{"compound": "Cl2HgO2SnSr", "space_group": "Cm, no. 8", "method": "PBEsol", "hole conductivity effective mass (directional harmonic mean) [m_e]": 2.075, "shear modulus (VRH average) [GPa]": 15.08, "VRH Young's modulus [GPa]": 40.08, "ν_H": 0.329, "aggregate compressional wave velocity V_P [km/s]": 3.193}
{"compound": "Ag2MgPd3", "space_group": "P-3m1, no. 164", "method": "EAM (force field)", "lowest optical phonon frequency at Γ (imaginary shown as negative) [cm⁻¹]": 55.99}
{"compound": "AcInSe2", "space_group": "P2_1/m, no. 11", "method": "PBEsol", "formation enthalpy [eV atom⁻¹]": -1.38}
{"compound": "AlGaN2", "space_group": "R3m", "system": "+1.6% biaxial strain in the (0001) plane, other dimensions held", "method": "PBEsol", "total energy per atom referenced to zero strain [meV/atom]": 8.401, "mean in-plane stress σ_∥ (positive = tensile) [GPa]": 7.436}
{"compound": "1T-MnSe2", "space_group": "P-3m1", "system": "+0.75% biaxial strain in the (0001) plane", "method": "r2SCAN+rVV10", "mean atomic volume [Å³ per atom]": 21.0, "experimental value": "unstrained MnSe2 (Pa-3): volume 22.02 Å³/atom (diffraction)"}
{"compound": "Al2GaN4Sc", "space_group": "Pm, no. 6", "system": "-1.5% biaxial strain parallel to (100)", "method": "PBEsol on HSE06 bands + SOC", "isotropically averaged electron mobility μ_e at 300 K [cm2/V·s]": 593.4, "electron mobility (strain-plane average, 300 K) [cm2/V·s]": 715.0, "electron mobility μ_⊥ (perpendicular to the strained plane, T = 300 K) [cm2/V·s]": 350.2}
{"compound": "AsB2P", "space_group": "P-4m2, no. 115", "method": "HSE06", "computed E_g [eV]": 1.81}
{"compound": "CdCl6CsY", "space_group": "P312, no. 149", "method": "LDA", "remark": "without LO-TO splitting", "ω_max(Γ) [cm⁻¹]": 275}
{"compound": "Si2TaZn", "space_group": "P4/mmm, no. 123", "system": "keeping the TaZnAl2 lattice", "method": "rev-vdW-DF2", "near-Fermi-level density of states (DOS, window half-width ≈ 0.2 eV) [states/eV per atom]": 0.655}
{"compound": "Sc3S2", "space_group": "R-3m", "system": "+2.25% shear strain between [11-20] and [0001]", "method": "HSE06", "near-Fermi-level density of states (DOS, window half-width ≈ 0.2 eV) [states/eV per atom]": 0.571, "total energy per atom referenced to zero strain [meV/atom]": 1.855, "σ_shear [GPa]": 1.354}
{"compound": "Mn2PtB2", "space_group": "Cmmm", "method": "mBEEF", "formation enthalpy [eV atom⁻¹]": -0.42}
{"compound": "zinc-blende aluminium nitride", "system": "under +3.6% shear between [001] and [110]", "method": "HSE06", "computed E_g [eV]": 4.38, "experimental value": "unstrained AlN (zincblende, F-43m): band gap 5.34 eV"}
{"compound": "AlGa3N3P", "space_group": "Pm, no. 6", "method": "rVV10", "computed E_g [eV]": 0.00}
{"compound": "GeLu2MgO6", "space_group": "R3, no. 146", "method": "AM05", "mean atomic volume [Å³ per atom]": 11.2}
{"compound": "BaO4SnSr", "space_group": "Cmcm, no. 63", "method": "r2SCAN", "electron effective mass m* [m_e]": 0.38}
{"compound": "Au3NaS4Ti", "space_group": "P-43m, no. 215", "method": "PET-MAD-S 1.6 (machine-learned potential)", "remark": "without LO-TO splitting", "ω_max(Γ) [cm⁻¹]": 377}